First-principles data

With WC, we obtain for Mn3Pt (space group No. 223) (remark: not the ground state) a volume per atom of 11.9 A^3/atom. As measured, Mn3Pt (Pm-3m) has a volume of 14.08 Å³/atom (diffraction).
Calculations on Ca2TiSe4 (space group No. 65) with SevenNet-l3i5 (machine-learned potential) yield a lowest optical-branch frequency at the BZ center (negative for an imaginary mode) of -103.7 1/cm.
Calculations on C14H4S12 (space group No. 2) with PBEsol+D3(BJ) yield a calculated E_g of 1.04 eV.
Calculations on Cd2SnSeTe2 (space group No. 71) with GGA-PBEsol yield an enthalpy of formation of -0.33 eV atom⁻¹.
Calculations on NbMo2O8 (space group No. 164) (at the lattice parameters of CrMo2O8) with SCAN yield a DOS near E_F (about ±0.4 eV) of 0.266 states/eV per atom.
Calculations on V4ZnC2As (space group No. 187) with PET-OMat-S (machine-learned potential) yield a Voigt–Reuss–Hill shear modulus of 98.74 GPa, a Young's modulus E in the Hill approximation of 245.0 GPa, a C11 of 282.1 GPa, a C12 of 90.85 GPa, a C13 of 105.4 GPa and a C33 of 251.1 GPa.
With r²SCAN, we obtain for SbGa3Se4Te2 (space group No. 8) (under uniaxial strain of -0.8% in the [100] direction) (remark: doubtful) an orientationally averaged effective hole mass (harmonic average) of 0.786 m_e.
With r²SCAN, we obtain for Ba3SrNi4O8 (space group Imm2) (-0.5% uniaxial strain along [001]) (remark: doubtful) an average electron effective mass of 5.67 m_e.
Calculations on Na4C4P3N (space group No. 25) with HSE yield an enthalpy of formation of 0.43 eV atom⁻¹.
Calculations on MgSn5O6 (space group P4mm) (+2% biaxial strain in the (001) plane) with r²SCAN+D3(BJ) yield an average electron effective mass of 0.37 m_e.
With PET-OMat-S (machine-learned potential), we obtain for beta-WO3 (space group No. 60) (under uniaxial strain of +2.4% in the [001] direction) (remark: doubtful) a volume per atom of 14.5 A^3/atom. In the lab, unstrained WO3 (P21/c) shows a volume of 13.24 Å³/atom (diffraction).
Calculations on TaAl8 (space group I4/mmm) with r²SCAN yield a volume per atom of 16.0 A^3/atom.
With PET-MAD-S 1.6 (machine-learned potential), we obtain for AgRa2ReO6 (space group Fm-3m) a bulk modulus B_0 of 80 GPa.
With HSE06+BSE, we obtain for B1 AlN (under uniaxial strain of +1.5% in the [001] direction) a n_BSE(589 nm) of 2.373. When unstrained AlN (P63mc) is measured, the refractive index is 2.15 (infrared).
Calculations on Fr2HfH6 (space group No. 164) with HSE yield a calculated lowest direct bandgap of 3.330 eV.
With r²SCAN, we obtain for Ti6Nb3FeRu2 (space group No. 65) a volume per atom of 15.7 A^3/atom.
Calculations on Cd4ZnS5 (space group I-4m2) (-2.4% biaxial strain in the (001) plane) with WC yield a strain energy per atom of 4.827 meV/atom and an average of the two in-plane principal stresses (tension taken as positive) of -1.385 GPa.
With HISS, we obtain for LuGa3 (space group No. 221) a calculated E_g of 0.00 eV. Measurements on it find a band gap of 0 eV (a metal, no gap).
With PET-MAD-S 1.6+D3(BJ) (machine-learned potential), we obtain for Zr2TiSn2Se10 (space group No. 156) (under uniaxial strain of -1.6% in the [1-100] direction) a volume per atom of 24.8 A^3/atom.
Calculations on Rb2AgCuTe2 (space group No. 187) with GGA-PBEsol yield a bulk modulus B_0 of 29 GPa.
Calculations on BaGeO3 (space group No. 166) (at the lattice parameters of BaSiO3) with r²SCAN yield a bulk modulus B_0 of 201 GPa.
Calculations on NiRuCu3 (space group No. 44) (shear strain of +2.25% between the [010] and [100] directions) with HISS yield a calculated E_g of 0.00 eV.
With HSE, we obtain for SbAl2NAs2 (space group No. 44) (remark: doubtful: it includes the strain energy of another functional's geometry) an enthalpy of formation of -0.12 eV atom⁻¹.
With GW (G₀W₀@r²SCAN), we obtain for Ge3Si3N8 (space group No. 146) (under uniaxial strain of -3% in the [0001] direction) a calculated E_g of 5.08 eV.